According to HSEsol, NaMnAsO4 in Pnma (remark: not the ground state) has a largest spin moment on one atom of 4.219 μB.

At the RPBE level, InAgTl₄H₈ in Cmmm (remark: doubtful: it includes the strain energy of another functional's geometry) shows an energy of formation of 0.46 eV/atom.

At the rev-vdW-DF2 level, MoTaTi₂Se₈ in Pmm2 (biaxial ε∥ = +1.2%, (010) plane) shows a longest distance from Se to its first shell of neighbours of 2.611 Å and a strain normal to the (010) plane of -0.649 %.

According to PET-OMAD-S (machine-learned potential), Si₂CGe in Cm ([010]–[001] shear strain: +3.6%) has an energy relative to the unstrained cell of 5.117 meV/atom and a shear stress of 2.980 GPa.

At the LDA (VWN) level, anti-CdI2-type Ag₂O (biaxial ε∥ = +3%, (0001) plane) shows a calculated band gap of 0.00 eV. Experimentally, unstrained Ag2O (Pn-3m) has a band gap of 1.2 eV (approximate value).

According to PBE0, Sr3HfTiO7 in I4mm (+2.4% biaxial strain in the (001) plane) has a calculated smallest direct gap of 4.349 eV.

At the r²SCAN level, InGa2Sb3 in I-4m2 (-1.2% biaxial strain in the (100) plane) shows an energy relative to the unstrained cell of 3.120 meV/atom and a mean in-plane stress, positive in tension of -1.302 GPa.

According to rVV10, SnO in Pmn2₁ has a lattice constant a of 3.409 Å, a lattice constant b of 5.889 Å, a density of 5.671 g/cm³, a mean distance to the nearest neighbour of 2.166 Å, a shortest distance from Sn to its first shell of neighbours of 2.166 Å and a longest distance from Sn to its first shell of neighbours of 2.189 Å. Experimentally, SnO (black tetragonal, P4/nmm) has a density of 6.32 g/cm³.

According to PBEsol, Mg₂GeSiO₆ in R3 (biaxial ε∥ = -1.2%, (0001) plane) has a calculated smallest direct gap of 5.001 eV.

At the HSE06@PBE level, Hg₃SO₆ in P3₁21 (biaxial ε∥ = +1.2%, (0001) plane) shows a calculated band gap of 1.92 eV.

According to LDA, BiCuH₄ in Cmmm (4 GPa) has a density of states at the Fermi level of 0.217 states/eV per atom.

According to PET-OMat-S (machine-learned potential), sulvanite-type TaCu₃S₄ in P4̄3m (remark: without LO-TO splitting) has a top optical phonon of 412 cm-1. In experiments on TaCu3S4 (P-43m), the highest zone-centre phonon is 413 cm⁻¹ (nanostructure, Raman).

At the GFN1-xTB (tight binding) level, In2PAs in R3m (+3% uniaxial strain along [11-20]) shows a volume of 27.5 Å³/atom.

At the GW (G0W0 from PBE) level, TiGeC2 in P63mc (+0.8% biaxial strain in the (0001) plane) shows a calculated band gap of 1.61 eV.

At the PET-OMat-S (machine-learned potential) level, a sheet of SnS (+1.5% biaxial strain in its plane) (remark: without LO-TO splitting) shows a top optical phonon of 296 cm-1.

According to PET-OMat-S (machine-learned potential), GaIn₂P₃ in P3m1 (biaxial ε∥ = +1%, (0001) plane) has a volume of 24.9 Å³/atom.